## RbRu2P2 (#139)
r2SCAN+rVV10 results
volume per atom: 20.9 Å3/atom

## HeCuF3 (#167)
r²SCAN results
volume per atom: 10.4 Å3/atom

## ZrS4 (#125)
HSEsol results
volume per atom: 20.2 Å3/atom

## Tm2Ir3Cu (#194)
r²SCAN results
volume per atom: 17.0 Å3/atom

## MgSn (#123)
PBE results
volume per atom: 24.1 Å3/atom

## Sr2ZnN2 (#139)
PBE results
volume per atom: 19.3 Å3/atom
experimental value: volume 19.24 Å³/atom (diffraction)

## K2TiO3 (#36)
PBE results
volume per atom: 19.7 Å3/atom

## LiCo6Ge6 (#191)
r²SCAN results
volume per atom: 12.6 Å3/atom
experimental value: volume 13.12 Å³/atom (diffraction)

## Sr2CaTeO6 (Fm-3m)
r²SCAN results
volume per atom: 14.0 Å3/atom
experimental value: Sr2CaTeO6 (P21/c): volume 13.91 Å³/atom (diffraction)

## Na2Mn5F12 (#1)
r²SCAN results
volume per atom: 13.7 Å3/atom

## Fe2CuAl (I4/mmm)
PBE results
volume per atom: 12.2 Å3/atom

## Ag2Fe3Cl13 (P1)
r2SCAN+rVV10 results
volume per atom: 26.4 Å3/atom

## Mn2SnSe3S (#38)
r²SCAN results
volume per atom: 22.2 Å3/atom

## HfZrN2 (#194)
r²SCAN results
volume per atom: 11.8 Å3/atom

## U3As2N2 (#166)
r²SCAN results
volume per atom: 19.6 Å3/atom

## TaSbO3 (#12)
r2SCAN+D4 results
volume per atom: 17.6 Å3/atom